Computed values

## fcc aluminum
revPBE+D3(BJ) results
density of states within about 0.2 eV of the Fermi energy: 0.360 states/eV per atom
average electron speed at the Fermi level: 14.82 10⁵ m/s
Hill shear modulus: 48.51 GPa
Young's modulus E in the Hill approximation: 124.4 GPa
elastic stiffness c11: 152.5 GPa
elastic stiffness c12: 66.68 GPa
measured: shear modulus = 26.5 GPa (fcc, polycrystal), Young's modulus = 70 GPa (bulk), C11 = 107 GPa (fcc, single crystal), C12 = 62 GPa (fcc, single crystal, 298 K)

## TiPtSi in F-43m
PET-OMat-S (machine-learned potential) results
average volume per atom: 17.1 Å^3/atom

## GeSi<sub>3</sub>O<sub>8</sub> in Immm, -1.5% biaxial strain in the (010) plane
HSE06@PBE results
computed minimum direct band gap: 6.386 eV

## Mn<sub>2</sub>Ni<sub>4</sub>ZnGe in C2/m, +2.4% uniaxial strain along [001]
PBEsol results
computed E<sub>gap</sub>: 0.00 eV

## lithium hydride (LiH) in Fm-3m, -1% biaxial strain in the (111) plane
PBE results
strain energy: 0.538 meV/atom
mean in-plane stress σ<sub>∥</sub> (positive = tensile): -1.117 GPa

## Pb<sub>4</sub>S<sub>3</sub>Se in R-3m, -2.4% uniaxial strain along [0001]
LDA results
remark: without LO-TO splitting
top zone-centre optical mode: 235 cm-1

## YScPb in I4/mmm
PBE results
bulk modulus: 60 GPa

## B1 scandium nitride
AM05 results
density of states within about 0.2 eV of the Fermi energy: 0.030 states/eV per atom

## W2MoS3Se3, sheet
PBE results
remark: doubtful
VBM depth below vacuum: 5.31 eV

## Ba<sub>6</sub>SiGeO<sub>10</sub> in I-42m, -0.5% biaxial strain in the (110) plane
rigid-ion Morse (force field) results
strain energy: 0.338 meV/atom
mean in-plane stress σ<sub>∥</sub> (positive = tensile): -0.631 GPa

## double perovskite Ba<sub>2</sub>CaTeO<sub>6</sub>, at 12 GPa
r²SCAN+SOC results
computed E<sub>gap</sub>: 4.97 eV

## In3Al2P2As3 in R3m
rSCAN results
remark: doubtful: it includes the strain energy of another functional's geometry
ΔH<sub>f</sub>: -0.47 eV atom⁻¹

## Ti2CdSi in Pmmm, +1.8% shear strain between [010] and [100]
r²SCAN results
density of states within about 0.2 eV of the Fermi energy: 0.793 states/eV per atom
average electron speed at the Fermi level: 2.579 10⁵ m/s
strain energy: 1.405 meV/atom
shear stress σ<sub>s</sub>: 1.546 GPa

## InGa4P3Sb2 in Cm
PBEsol results
computed minimum direct band gap: 0.316 eV

## Mo<sub>2</sub>SSe<sub>3</sub> in P-3m1
PBE results
remark: doubtful: it includes the strain energy of another functional's geometry
ΔH<sub>f</sub>: -0.70 eV atom⁻¹

## bismuth oxyselenide (Bi<sub>2</sub>O<sub>2</sub>Se) in I4/mmm, +0.75% uniaxial strain along [001]
r²SCAN+D4 results
computed E<sub>gap</sub>: 0.76 eV

## CuAl2O2S2 in Imma, +1.5% uniaxial strain along [010]
PBEsol results
computed E<sub>gap</sub>: 0.00 eV

## Pb3GeSe4 in Cm, at 3 GPa
rev-vdW-DF2 results
average volume per atom: 26.6 Å^3/atom

## scandium aluminate (ScAlO<sub>3</sub>) in R32
r²SCAN results
electron effective mass: 2.00 m_0

## yttrium orthoaluminate (YAlO<sub>3</sub>) in R32
SCAN results
average volume per atom: 11.3 Å^3/atom
measured: YAlO3 (P63/mmc): volume = 12.34 Å³/atom (diffraction)

## GeSi<sub>7</sub> in R3, +2.25% shear strain between [1-100] and [0001]
PBEsol results
computed E<sub>gap</sub>: 0.00 eV

## Ti3AlC in Pm-3m
r²SCAN results
ΔH<sub>f</sub>: -0.69 eV atom⁻¹

## HfTiS<sub>2</sub>Se<sub>2</sub>, two-dimensional crystal, -0.8% biaxial strain in its plane
revTPSS results
VBM depth below vacuum: 5.59 eV

## AuAg<sub>2</sub>AsS<sub>4</sub> in P-42m
LDA results
remark: doubtful
density of states within about 0.2 eV of the Fermi energy: 0.286 states/eV per atom

## HfO2 in P42/nmc, -2.4% biaxial strain in the (001) plane
LDA results
average volume per atom: 10.2 Å^3/atom
measured: unstrained HfO2 (P21/c): volume = 11.53 Å³/atom (diffraction)

## ScGaAs2 in P3m1, at 4 GPa
GW (G₀W₀@PBEsol) results
computed E<sub>gap</sub>: 1.55 eV

## PdPtGeSi in Pm
PBE results
average volume per atom: 16.0 Å^3/atom

## DyCo4C4 in P42/n
PBE results
ΔH<sub>f</sub>: 0.08 eV atom⁻¹

## CuPS2 in Amm2
PET-OMAD-S (machine-learned potential) results
remark: without LO-TO splitting
top zone-centre optical mode: 309 cm-1

## InAlGe in P6<sub>3</sub>/mmc, at 2 GPa
PBEsol results
remark: doubtful
density of states within about 0.2 eV of the Fermi energy: 0.421 states/eV per atom

## Nb<sub>6</sub>PtAl in Pm-3
PBE results
ΔH<sub>f</sub>: -0.32 eV atom⁻¹

## Sn<sub>5</sub>C<sub>3</sub> in Cm
r²SCAN results
density of states within about 0.2 eV of the Fermi energy: 0.228 states/eV per atom